* Cd5S3SeTe (R3m), (11-20) face, 8.5 Å slab: DFT (PBEsol) ionization potential 5.7 eV
* ordered ZnS0.8Se0.2 (Cm), (010) face, 7.7 Å slab: DFT (PBE) ionization potential 6.0 eV
* 4H-zinc sulfide (P63mc), (10-10) face, 6.7 Å slab: DFT (PBE) ionization potential 5.9 eV [experiment: ZnS (phase not stated): ionisation energy = 7.6 eV]
* rutile tin dioxide, (001) face, 6.4 Å slab: DFT (r2SCAN) ionization potential 7.3 eV [experiment: SnO2 (rutile, P42/mnm): ionisation energy = 8.5 eV]
* InGaP2 (P3m1), (11-20) surface, 10.0 Å film: HSE06@PBE ionization potential 5.7 eV
* Ga3AlP2As2 (Cm), (010) surface, 9.9 Å film: HSE06@PBE ionization potential 5.6 eV
* wurtzite indium nitride (P63mc), (11-20) face, 3.5 Å slab: hybrid DFT (HSE06) ionization potential 6.1 eV
* sinoite (disilicon dinitride oxide), (010) face, 5.5 Å slab: HSE06@PBE ionization potential 7.2 eV
* ordered CdS0.75Se0.25 (P3m1), (11-20) face, 8.5 Å slab: AM05 ionization potential 6.0 eV
* Si2CGe (Pmn21), (100) face, 8.6 Å slab: DFT (LDA) ionization potential 5.0 eV
* InBP2 (R3m), (11-20) face, 3.6 Å slab: DFT (PBE) ionization potential 5.5 eV
* ordered In0.5Ga0.5Sb (P3m1), (11-20) face, 6.7 Å slab: DFT (LDA) ionization potential 5.0 eV
* ordered In0.5Ga0.5S (R3m), sheet, 3-layer-thick film: HSE06@PBE (remark: doubtful) ionization potential 6.7 eV
* ordered Hf0.5Ti0.5O2 (P2/c), (001) face, 10.1 Å slab: DFT (PBEsol) ionization potential 6.0 eV
* hafnium germanate (HfGeO4) (Cmmm), (100) face, 9.8 Å slab: DFT (PBE) ionization potential 7.7 eV
* rubidium carbonate (Rb2CO3) (P63/mcm), (10-11) face, 6.1 Å slab: MS2 ionization potential 3.2 eV